First-principles data

With r²SCAN, we obtain for O₅P₂ (C2/c) (remark: doubtful) an E_form of -2.02 eV atom⁻¹. In the lab, P4O10 (hexagonal, R3c) shows a formation enthalpy of -3010 kJ/mol, or -2.228 eV/atom (298 K).
With GGA-PBEsol, we obtain for HfO₈TaTi₂ (C2/m) an E_form of -3.17 eV atom⁻¹.
Calculations on Cd₃S₃Se₂TeZn₃ (Cm) with r²SCAN yield an E_form of -0.78 eV atom⁻¹.
Calculations on In₆O₁₂SSr₄ (I4̄3m) with GGA-PBEsol yield an E_form of -1.88 eV atom⁻¹.
With WC, we obtain for B2 PbSe an E_form of -0.33 eV atom⁻¹. Experiment gives PbSe (clausthalite, Fm-3m) a formation enthalpy of -100 kJ/mol, or -0.5182 eV/atom (298.15 K).
Calculations on BaIn₆Sn₂ (P4/mmm) with GGA-PBEsol yield an E_form of -0.18 eV atom⁻¹.
Calculations on TaAu3 (I4/mmm) with PET-OMAD-S (machine-learned potential) yield an E_form of -0.05 eV atom⁻¹.
Calculations on Fe₃Ni₁₂Pt (P4/mmm) with r²SCAN yield an E_form of -0.11 eV atom⁻¹.
Calculations on Pt₂Se₆Zr (C2/m) with DFT-LDA (remark: doubtful: it includes the strain energy of another functional's geometry) yield an E_form of -0.66 eV atom⁻¹.
Calculations on CCrN₄Ti₄ (I4mm) with MS0 (remark: doubtful: it includes the strain energy of another functional's geometry) yield an E_form of -1.42 eV atom⁻¹.
With r²SCAN, we obtain for O₄Sn₃ (Pbam) an E_form of -1.51 eV atom⁻¹.
With GGA-PBEsol, we obtain for HfNi₃Si₄ (Pm) an E_form of -0.50 eV atom⁻¹.
Calculations on Al₄As₄SZn (R3m) with HSE yield an E_form of -0.70 eV atom⁻¹.
With HSE, we obtain for Ba₃Fe₂MgO₉ (P3̄m1) an E_form of -2.00 eV atom⁻¹.
With r²SCAN, we obtain for AgRh₇ (R3̄m) an E_form of 0.06 eV atom⁻¹.
With r²SCAN, we obtain for NiSbO2 (C2221) (spins ferromagnetic) an E_form of -1.02 eV atom⁻¹.
Calculations on Ge6SiC (P3m1) with mBEEF yield an E_form of 0.33 eV atom⁻¹.
Calculations on SiU₃ (I4/mmm) (relaxed from Fmmm) with HSE (remark: doubtful: it includes the strain energy of another functional's geometry) yield an E_form of -0.28 eV atom⁻¹. Measurements on SiU3 (I4/mcm) find a formation enthalpy of -22 kcal/mol (298 K).
With HSE, we obtain for MgZn3S2Se2 (Cmm2) (remark: doubtful: it includes the strain energy of another functional's geometry) an E_form of -1.03 eV atom⁻¹.
With HSE, we obtain for BaCdGa₂Zn (Imm2) an E_form of -0.36 eV atom⁻¹.
With SCAN, we obtain for Cl₆FeTl (R3̄) (remark: doubtful: it includes the strain energy of another functional's geometry) an E_form of -0.88 eV atom⁻¹.
With r²SCAN, we obtain for B₆Hf₂Nb (P6/mmm) an E_form of -0.97 eV atom⁻¹.
Calculations on Ag₃ClI₂ (Imm2) with HSE yield an E_form of -0.52 eV atom⁻¹.
With DFT-LDA, we obtain for TiS2 (P63/mmc) an E_form of -1.32 eV atom⁻¹. In the lab, TiS2 (P-3m1) shows a formation enthalpy of -407 kJ/mol (powder, thermochemical tables of Kubaschewski et al.).